First-principles data

- LaInAl (P31m, #157), Ge substituting for In, 1 of 9 replaced: PBEsol substitution energy 0.00 eV
- CoPt2Pd (R-3m, #166): PET-OMat-S (machine-learned potential) wavenumber of the lowest-lying optical phonon at the Brillouin zone centre (negative if imaginary) 56.61 1/cm
- ZrMoWO8 (Cc, #9): LDA (remark: doubtful: it includes the strain energy of another functional's geometry) excess enthalpy over a mechanical mixture of C2/c ZrMo2O8 and C2/c ZrW2O8 3.821 meV/atom
- anticotunnite lithium oxide: OFR2 computed largest Eg near the Fermi energy 5.994 eV, computed energy gap between occupied and unoccupied states 5.994 eV [expt.: Li2O (Fm-3m): optical gap 6.6 eV (optical absorption)]
- Rb2RhF6 (P-3m1), neutral Rb vacancy, 27-atom cell: HSE06 computed largest Eg near the Fermi energy 2.217 eV, computed energy gap between occupied and unoccupied states 0.000 eV, total spin moment ms of the cell 4 Bohr magnetons, largest on-site spin moment 0.846 Bohr magnetons
- SnGe13 (Cm): HSE06 computed energy gap between occupied and unoccupied states 0.065 eV
- rhombohedral vanadium sesquioxide: r²SCAN+D3(BJ) electronic DOS in a window of about ±0.2 eV centered on the Fermi energy 0.506 states/eV per atom, spin polarization near EF 100 %, largest on-site spin moment 1.660 Bohr magnetons [expt.: ordered moment 1.2 μB (for V)]
- (010) Zr3MoC2N2 surface (Cm, #8), film 8.0 angstroms in thickness: r²SCAN electronic DOS in a window of about ±0.2 eV centered on the Fermi energy 0.390 states/eV per atom
- Zr6CoSn2 (P-62m, #189): MS-B86bl electronic DOS in a window of about ±0.4 eV centered on the Fermi energy 1.034 states/eV per atom
- MgTiGa2 (P4/mmm, #123), neutral antisite Ti on the Ga sublattice, vs. pure elements, 32 atoms/cell: r²SCAN formation energy 0.88 eV
- L21 TiCo2Al, W substituting for Ti, 12.5% W-doped: optB88-vdW electronic DOS in a window of about ±0.4 eV centered on the Fermi energy 0.590 states/eV per atom, spin polarization near EF 38.03 %, total spin moment ms of the cell 10.01 Bohr magnetons, largest on-site spin moment 0.713 Bohr magnetons
- CaIrO3-type magnesium metasilicate, Pb substituting for Si, 1 of 6 replaced: PBEsol unit-cell edge length a 2.790 Å, unit-cell edge length b 9.296 Å, unit-cell edge length c 6.877 Å, average distance from the impurity site to the 6 nearest atoms 2.111 Å, relative change in mean atomic volume 9.072 %
- Ir3PtGe4 (Pm, #6), neutral Pt vacancy defect, vs. pure elements, 32 atoms/cell: HSE06 (remark: doubtful: it includes the strain energy of another functional's geometry) formation energy 2.00 eV
- ScInAl (P-6m2), (11-20) surface, 11.6 Å film: LDA electronic DOS in a window of about ±0.2 eV centered on the Fermi energy 0.606 states/eV per atom
- VWMoRu (F-43m, #216), neutral W vacancy defect, 32-atom host supercell: PBEsol electronic DOS in a window of about ±0.4 eV centered on the Fermi energy 0.808 states/eV per atom
- (110) BaCaZnAs2 surface (Cmc21, #36), film 8.4 angstroms in thickness: r²SCAN (remark: doubtful: it includes the strain energy of another functional's geometry) surface energy γ 0.87 J m-2